Simulation summary

crystal & space group & system & theory & remark & result & experimental value \\
\hline
Co2FeSi & Fm-3m & -1.2% uniaxial strain along [001] & OFR2 & - & volume 10.7 Å³/atom & - \\
V2MoCo9 & P-3m1 & - & WC & doubtful: it includes the strain energy of another functional's geometry & energy of mixing from VCo3 and MoCo3 in the Pm-3m structure -1.001 meV/atom & - \\
CaAg2SiS4 & I-42m & - & DFT (PBEsol) & - & elastic constant C13 53.17 GPa; elastic constant C33 51.08 GPa; elastic constant C44 16.84 GPa; Poisson's ratio (Hill average) 0.415; longitudinal speed of sound in a polycrystal 4.300 km/s; transverse speed of sound in a polycrystal 1.637 km/s & - \\
HfTaNb4N6 & P-6m2 & - & DFT (r2SCAN) & - & volume 10.8 Å³/atom & - \\
ScGa2AlN4 & R-3m & - & DFT (PBEsol) & - & formation energy -0.91 eV/atom & - \\
LaTlS2 & R-3m & - & vdW-DF3-opt1 & - & formation energy -1.64 eV/atom & - \\
Y2AlSi2 & Immm & - & DFT (PBEsol) & - & volume 19.8 Å³/atom & volume = 20.17 Å³/atom (diffraction) \\
InTe-II & - & - & DFT (r2SCAN) & without LO-TO splitting & highest zone-center phonon frequency 81 cm-1 & - \\
CdZrSeO6 & P312 & - & hybrid DFT (HSE06) & - & density 5.641 g/cm³; mean distance to the nearest neighbour 1.888 Å; lattice constant a 5.194 Å; lattice constant c 4.771 Å; mean distance from the Zr site to its 6 nearest neighbours 2.082 Å & - \\
In3SbP2As2 & Amm2 & - & DFT (LDA) & - & density of states within about 0.2 eV of the Fermi level 0.274 states/eV per atom & - \\
W2GaP & P4mm & - & hybrid DFT (HSE06) & - & lowest optical phonon at the zone centre (negative if imaginary) 130.4 cm⁻¹ & - \\
Rb2AuCl & P4/mmm & - & hybrid DFT (HSE06) & - & theoretical smallest direct gap 2.973 eV & - \\